Calculated properties

[DFT-LDA] AlS (space group P63/mmc): volume per atom = 20.8 Å³/atom
[PET-OMat-S (machine-learned potential)] Cu-Al compound CuAl (space group Pm-3m): volume per atom = 13.2 Å³/atom [lab value: CuAl (C2/m): volume = 14.03 Å³/atom (diffraction)]
[r2SCAN meta-GGA] Al5As2In3P6 (space group R3m) (remark: without LO-TO splitting): highest optical phonon frequency at Γ = 467 1/cm
[r2SCAN meta-GGA] AlAsIn3P3 (space group Amm2), +1.2% biaxial strain in the (010) plane: strain energy Es = 3.120 meV/atom, average in-plane stress (tensile positive) = 1.650 GPa
[DFT (PBEsol)] Mg-V-Pd compound MgVPd2 (space group P4/mmm): heat of formation = -0.40 eV atom⁻¹
[DFT (PBEsol)] francium gold sulfide (FrAu3S2) (space group P-3m1): lowest zone-centre optic mode frequency (negative when imaginary) = 34.25 1/cm, ε∞ (isotropic average) = 5.921, mean long-wavelength refractive index = 2.433, birefringence Δn (ne − no) = -0.559
[r2SCAN meta-GGA] cadmium zinc telluride (CdZnTe2) (space group P3m1): calculated bandgap = 1.22 eV
[r2SCAN meta-GGA] CuAg3Ge2S4Te2 (space group P1): volume per atom = 24.0 Å³/atom
[r²SCAN+D4] potassium lithium phosphide (K3Li3P2) (space group R-3m): heat of formation = -0.54 eV atom⁻¹
[HSE06 hybrid DFT] CaCu2GeS4 (space group I-42m): calculated bandgap = 2.52 eV
[DFT (PBEsol)] cadmium carbide (Cd2C3) (space group C2/m): calculated lowest direct band-gap energy E_dir = 0.450 eV
[DD-PBE0] Cd2S2TeZn (space group I-4m2): calculated bandgap = 1.50 eV
[DFT (PBEsol)] Nb-W-Mo compound NbWMo (space group P3m1): ρab (phonon-limited, 300 K) = 4.013 μΩ cm, c-axis electron-phonon resistivity at 300 K = 3.942 μΩ cm, electron-phonon coupling constant λ = 0.235, mean free path of electrons at 300 K = 19.86 nm
[B3LYP+SOC] Cd5Mg2STe6 (space group R3m), -1.2% biaxial strain in the (0001) plane: volume per atom = 34.3 Å³/atom
[PET-OMat-S (machine-learned potential)] Nb-Ga compound NbGa3 (space group I4/mmm), +0.8% uniaxial strain along [001] (remark: without LO-TO splitting): highest optical phonon frequency at Γ = 235 1/cm
[PET-MAD-S 1.6+D3(BJ) (machine-learned potential)] rubidium lithium cadmium selenide (RbLiCdSe2) (space group I-4m2): Voigt–Reuss–Hill shear modulus = 14.51 GPa, Young's modulus (Voigt–Reuss–Hill average) = 36.57 GPa, elastic stiffness coefficient c11 = 59.16 GPa, elastic stiffness coefficient c12 = 8.70 GPa, elastic stiffness coefficient c13 = 12.78 GPa, elastic stiffness coefficient c33 = 43.39 GPa
[rev-vdW-DF2] TiSnPtSe6 (space group P3m1), +2.4% biaxial strain in the (0001) plane: volume per atom = 24.1 Å³/atom
[r2SCAN meta-GGA] Ba-Au-In compound BaAu2In2 (space group I4/mmm): N(E) within ~0.2 eV of EF = 0.564 states/eV per atom
[DFT (PBEsol)] Zr-Cr compound ZrCr2 (space group Fd-3m), on the lattice of TaCr2 (remark: without LO-TO splitting): highest optical phonon frequency at Γ = 415 1/cm
[DFT (PBEsol)] barium yttrium oxide (Ba3Y4O9) (space group R-3): bulk modulus K = 113 GPa
[SevenNet-l3i5 (machine-learned potential)] platinum zinc antimonide (Pt3Zn2Sb) (space group P-3m1) (remark: without LO-TO splitting): highest optical phonon frequency at Γ = 172 1/cm
[r2SCAN meta-GGA] NiAs-type NbS, +1% uniaxial strain along [1-100]: volume per atom = 15.7 Å³/atom [lab value: unstrained NbS (P63/mmc): volume = 15.42 Å³/atom (diffraction)]
[HSE06+D3] F (space group R-3m), at 2 GPa (remark: doubtful: two programs disagree under rVV10): dilatation ΔV/V = -16.74 %
[HSE06 hybrid DFT] SrLaAu2Ga2 (space group P-3m1): calculated bandgap = 0.00 eV